Simulation summary

- cubic NaLaTi2O6 (sodium lanthanum titanate) (Fm-3m): WC theoretical band gap 1.77 eV
- hexagonal VCsBr3 (P6_3/mmc), spin polarization neglected: PBEsol theoretical band gap 0.00 eV
- hexagonal TaTe2 (tantalum ditelluride) (P6_3/mmc): PBEsol theoretical band gap 0.00 eV [expt.: TaTe2 (C2/m): band gap 0 eV (metallic, no gap)]
- monoclinic Li2AgNaH8N4 (C2), ε_[001] = +3.6%, uniaxial: GLLB-SC theoretical band gap 4.55 eV
- hexagonal WZr2C (P6_3/mmc): PBE theoretical band gap 0.00 eV
- cubic SnZrCa2O6 (Fm-3m): B3LYP theoretical band gap 5.80 eV
- orthorhombic NbZr2TiSi8 (Pmm2): PBE theoretical band gap 0.00 eV
- monoclinic SnGe2Si3N8 (C2), (001)-plane biaxial strain: +1%: HSE06@PBE theoretical band gap 3.70 eV
- tetragonal Ti3Zr2N5 (I4/mmm), (001)-plane biaxial strain: -1.5%: revPBE theoretical band gap 0.00 eV
- trigonal Al2AsP (P3m1): PBE0 theoretical band gap 3.09 eV
- rhombohedral Pb2SSe (R-3m): GW (G₀W₀@PBE) theoretical band gap 0.82 eV [expt.: PbS0.5Se0.5 (alloy, Fm-3m): band gap 0.33 eV (300 K)]
- CuAu-ordered InGaSb2 (P-4m2): PBE0 (remark: doubtful: the run may have ended in a false, metastable or unconverged electronic or spin state) theoretical band gap 0.00 eV [expt.: Ga0.5In0.5Sb (alloy, F-43m): band gap 0.34 eV]